Calculated properties

According to revPBE+D3, w-boron nitride (P6₃mc, no. 186) has a calculated Eg^dir of 8.405 eV. In the lab, BN (hexagonal (layered), P63/mmc) shows a smallest direct gap of 6.42 eV (film, 300 K, photocurrent excitation spectroscopy).

At the PBE level, orthorhombic K₂NaNiAs₂ (Ibam, no. 72) shows an E_form of -0.31 eV/atom.

At the PBE+D3(BJ) level, In4Se3S (P3m1) shows a bulk modulus B0 of 29 GPa.

At the PBE level, δ′-niobium mononitride ((0001)-plane biaxial strain: +0.8%) shows an a of 3.006 Å, a lattice parameter c of 5.545 Å, a density of 8.184 g/cm^3, an average nearest-neighbour interatomic distance of 2.221 Å, a distance from niobium to the closest atom in its first coordination shell of 2.221 Å and a maximum first-shell Nb–neighbour separation r_max of 2.221 Å. As measured, unstrained NbN (δ', P63/mmc) has a = 2.97, c = 5.55 Å. As measured, unstrained NbN (δ, cubic, Fm-3m) has a density of 8.3 g/cm³.

According to PBEsol, ZrSn3S8 (R-3m) (+1.2% uniaxial strain along [0001]) has an a of 7.312 Å, a lattice parameter c of 18.11 Å, a density of 4.181 g/cm^3, an average nearest-neighbour interatomic distance of 2.573 Å, a distance from zirconium to the closest atom in its first coordination shell of 2.581 Å and a maximum first-shell Zr–neighbour separation r_max of 2.581 Å.

At the PBEsol level, cubic Cu₆FeGeS₈ (F4̄3m, no. 216) shows an average DOS within approximately ±0.4 eV of the Fermi level of 0.510 states/eV per atom, a spin polarisation near the Fermi level of 7.29 % and a largest atomic spin magnetic moment of 2.490 Bohr magnetons.

At the PBE+D3(BJ) level, trigonal ordered MoS₀.₂₅Se₁.₇₅ (P3m1, no. 156) ((0001)-plane biaxial strain: -0.8%) shows an orientationally averaged effective hole mass (harmonic average) of 1.177 m_0, a strain energy of 1.911 meV per atom and a direction-averaged in-plane stress σip (positive for tension) of -1.866 GPa.

According to PET-MAD-S 1.6 (machine-learned potential), rock-salt sodium bromide (Fm3̄m, no. 225) has an E_form of -1.90 eV/atom. Experiment gives it a formation enthalpy of -361 kJ/mol (cubic, 298 K).

According to SevenNet-0 (machine-learned potential), rhombohedral ScYO₃ (R3̄, no. 148) (at the lattice parameters of ScInO₃) has a second-order elastic constant C44 of 68.69 GPa, a Poisson's ratio (Hill) of 0.355, a longitudinal wave velocity of the polycrystalline aggregate of 7.574 km s⁻¹, a transverse acoustic velocity vT in polycrystalline form of 3.590 km s⁻¹ and a θD from the mean sound velocity of 516.1 K.

According to PET-OMat-S (machine-learned potential), a 2D form of GeBiScTe₄ has a wavenumber of the lowest-lying optical phonon at the Brillouin zone centre (negative if imaginary) of 28.48 cm⁻¹.

At the PBEsol level, trigonal ordered Sn₀.₅Ge₀.₅ (P3m1, no. 156) shows an average volume per atom of 28.6 Å^3/atom.

According to PBE, monoclinic GaAl₂BP₄ (Cm, no. 8) has a density of 2.936 g/cm^3, an average nearest-neighbour interatomic distance of 2.205 Å, an a of 25.04 Å, a cell length b of 3.632 Å, a lattice parameter c of 6.443 Å and a cell angle beta (conventional cell) of 93.93 deg.